Simulation summary

TaNb₃As₂Sb₂ in Cm was studied in PBE, where its volume equals 19.7 Å³/atom.
Within PET-OMAD-S (machine-learned potential), Y₂BiO₂ in I4/mmm (+1.5% equibiaxial strain in (001)) is found to have a volume of 20.0 Å³/atom.
Within PBE, L12 PdCu₃ in Pm3̄m is found to have a volume of 13.0 Å³/atom. When it is measured, the volume is 12.56 Å³/atom (diffraction).
Within WC, ordered Ga₀.₅Al₀.₅N in P3m1 is found to have a volume of 11.0 Å³/atom.
Within PBEsol, La₂PtO₄ in I4/mmm is found to have a volume of 14.6 Å³/atom.
β-Bi₂Pd was studied in optB88-vdW, where its volume equals 25.3 Å³/atom. In experiments on it, the volume is 24.46 Å³/atom (diffraction).
BaPbTi2O6 in P4/mmm (+1% biaxial strain in the (110) plane) was studied in PBE, where its volume equals 12.9 Å³/atom.
Within PBE, Zr2Cr3Ru in P63/mmc is found to have a volume of 15.5 Å³/atom.
CrFeB₈ in P2/m (+2.4% equibiaxial strain in (001)) was studied in PBEsol, where its volume equals 7.5 Å³/atom.
Fe5B2Si in I4/mcm (-0.8% biaxial strain in the (001) plane) was studied in PBE, where its volume equals 9.7 Å³/atom.
MnGa₄ in Im3̄m (+2.4% equibiaxial strain in (001)) was studied in PBEsol, where its volume equals 17.5 Å³/atom.
Sr₂HfRuO₆ in P4/mmm (-1.5% equibiaxial strain in (110)) was studied in PBE, where its volume equals 13.0 Å³/atom.
ordered Ta₀.₅Nb₀.₅Re in C2/m was studied in SevenNet-0 (machine-learned potential), where its volume equals 16.5 Å³/atom.
Within CHGNet 0.3.0 (machine-learned potential), ordered CdSe₀.₄Te₀.₆ in I4̄m2 is found to have a volume of 33.7 Å³/atom.
Within PBE, ordered Hf₀.₇₅Zr₀.₂₅O₂ in Amm2 (+0.8% equibiaxial strain in (001)) is found to have a volume of 11.4 Å³/atom.
Sc2GaAlN4 in R3m was studied in PET-OMat-S (machine-learned potential), where its volume equals 10.3 Å³/atom.